Simulation summary

Calculations on W₅TaN₆ [C2/m, monoclinic] with DFT (PBE) yield a cell volume per atom of 10.2 Å³ per atom.

With rigid-ion Morse (force field), we obtain for ZrSiGe₂O₈ [P1̄, triclinic] a cell volume per atom of 9.9 Å³ per atom.

Calculations on SnIn [Pm3̄m, cubic] with DFT (PBEsol) yield a cell volume per atom of 25.9 Å³ per atom.

With MACE-MPA-0 (machine-learned potential), we obtain for Ga₃InN₄ [P3m1, trigonal] (-2.4% axial strain in the [0001] direction) a cell volume per atom of 12.5 Å³ per atom.

Calculations on SbVSe₂Te₂ [P2/m, monoclinic] (biaxially strained by +1% in the (100) plane) with DFT (PBEsol) yield a cell volume per atom of 25.8 Å³ per atom.

Calculations on Co₂ThGe₂ [P4/nmm, tetragonal] (spin-restricted) with DFT (PBEsol) yield a cell volume per atom of 16.0 Å³ per atom.

Calculations on Ni₃Ti₃GeSi₂ [P6̄2m, hexagonal] (at a pressure of 12 GPa) with DFT-LDA yield a cell volume per atom of 12.1 Å³ per atom.

With DFT-LDA, we obtain for SnZnCu₂O₄ [P3̄m1, trigonal] (at a pressure of 8 GPa) a cell volume per atom of 11.9 Å³ per atom.

With SevenNet-l3i5 (machine-learned potential), we obtain for TiHfPb₂O₆ [Fm3̄m, cubic] (biaxially strained by +1.5% in the (001) plane) a cell volume per atom of 13.6 Å³ per atom.

With PET-MAD-S 1.6 (machine-learned potential), we obtain for NaH [Fm-3m] a cell volume per atom of 13.7 Å³ per atom. In the lab, it shows a volume of 14.53 Å³/atom (diffraction).

Calculations on Mn₂Na₂Sb₂O₇ [P3̄m1, trigonal] with PBE+U yield a cell volume per atom of 18.7 Å³ per atom.

Calculations on Zr3MoN4 [Cmmm] (+1.5% uniaxial strain along [010]) with PET-OMAD-S (machine-learned potential) yield a cell volume per atom of 11.4 Å³ per atom.